Calculated properties

GW (G₀W₀@PBEsol) run on Li2HCl (R-3m), +3% uniaxial strain parallel to [1-100] finished: computed bandgap = 5.77 eV
GW (G₀W₀@PBE) run on rubidium hexafluoroarsenate (RbAsF6) (R-3) finished: computed bandgap = 10.13 eV
PBEsol+D3 run on BaSrIn2O5 (Cc), +1% uniaxial strain along [100] finished: computed bandgap = 0.98 eV
HSE06@PBE run on ordered MgCdPBr0.5Cl0.5 (C2), +0.5% uniaxial strain parallel to [010] finished: computed bandgap = 2.40 eV
HSE06@PBE run on alpha-germanium telluride (R3m), (11-20) biaxial strain, ε = -1.5% finished: computed bandgap = 0.39 eV; vs experiment: unstrained GeTe (R3m): optical gap = 0.5 eV
HSE06@PBE run on MoSeTe (Pm), under biaxial strain of +1.6% in the (001) plane, other dimensions fixed finished: computed bandgap = 1.02 eV
HSE06@PBE run on NaAlAsI (Fmmm), (010) biaxial strain, ε = -0.5% finished: computed bandgap = 1.88 eV
HSE run on yttrium tantalate (YTaO4) (P-4m2) finished: computed bandgap = 3.94 eV; vs experiment: YTaO4 (P2/c): optical gap = 5.1 eV (at an unstated temperature, from absorption and luminescence, on a powder)
HSE06@PBE run on HfPtS4 (P2/m), +0.8% uniaxial strain along [001] finished: computed bandgap = 1.30 eV
DFT-LDA run on TiTaNbC3 (I4mm), on the lattice of VTaNbC3 finished: computed bandgap = 0.00 eV
r²SCAN run on SnGe10Si (Pm), shear strain of +1.5% between the [001] and [010] directions (remark: doubtful: the gap is so narrow that the bands may be crossed or inverted) finished: computed bandgap = 0.04 eV
r²SCAN run on CuAl3 (I4/mmm) finished: computed bandgap = 0.00 eV